Computed values

| crystal | symmetry | case | method | result | measured |
|---|---|---|---|---|---|
| tetragonal Sn3ZnMg4 | P4/mmm | - | r2SCAN+D3(BJ)-ATM | mean atomic volume 22 Å³/atom | - |
| orthorhombic Sc4TeSe3 | Pmmm | neutral Sc vacancy (site 3 of 3), supercell of 32 atoms | MS-B86bl | near-Fermi-level density of states (DOS, window half-width ≈ 0.4 eV) 0.577 states/eV per atom | - |
| tetragonal Cu2La4O | I4/mmm | - | r2SCAN+rVV10 | heat of formation -0.9 eV per atom | - |
| cubic AlAuScLi | F-43m | (110) surface plane, 9.0 Å thick layer | SCAN | calculated energy band gap 0.0 eV | - |
| SnZr4Se10 | - | isolated sheet | DFT (LDA) | ionization energy 6.0 eV | - |
| trigonal In2ZnSe4 | P3m1 | - | r2SCAN+D3(BJ) | mean atomic volume 26 Å³/atom | In2ZnSe4 (I-4): volume 26.60 Å³/atom (diffraction) |
| triclinic Zn11NiHf | P-1 | neutral Zn vacancy (next to 1 Hf, 1 Ni and 12 Zn), supercell of 26 atoms | DFT (r2SCAN) | near-Fermi-level density of states (DOS, window half-width ≈ 0.4 eV) 0.338 states/eV per atom | - |
| orthorhombic FeCrLa2B8 | Amm2 | - | DFT-PBEsol | mean atomic volume 10 Å³/atom | - |
| Fe2Co3Sb4 | Cm | - | DFT-PBEsol | magnetic moment 0.5 Bohr magnetons per atom | - |
| PtSeTe | P3m1 | neutral Pt-on-Se antisite, 27-atom cell | r2SCAN+rVV10 | average outward displacement of the defect's nearest neighbors -0.041 Å; displacement d_max of the most displaced host atom 0.288 Å | - |
| Ba3RhC3N3 | P63/m | - | DFT (r2SCAN) | calculated energy band gap 0.6 eV | - |
| tetragonal GaAu2LaSi | P4/nmm | - | hybrid DFT (HSE06) | calculated energy band gap 0.0 eV | - |
| CaIn2SnBi2 | Pmc21 | - | DFT (r2SCAN) | heat of formation -0.2 eV per atom | - |
| orthorhombic MoTaS2Se2 | Pmc21 | isolated sheet, 2 ML | rVV10 | near-Fermi-level density of states (DOS, window half-width ≈ 0.2 eV) 0.561 states/eV per atom | - |
| Ti2TaNbCo4Al4 | Cm | - | DFT-PBEsol | mean atomic volume 14 Å³/atom | - |
| tetragonal Bi4ZnMgCa2 | I-4m2 | neutral O at an interstitial site, supercell of 32 atoms | SG4 | near-Fermi-level density of states (DOS, window half-width ≈ 0.4 eV) 0.235 states/eV per atom | - |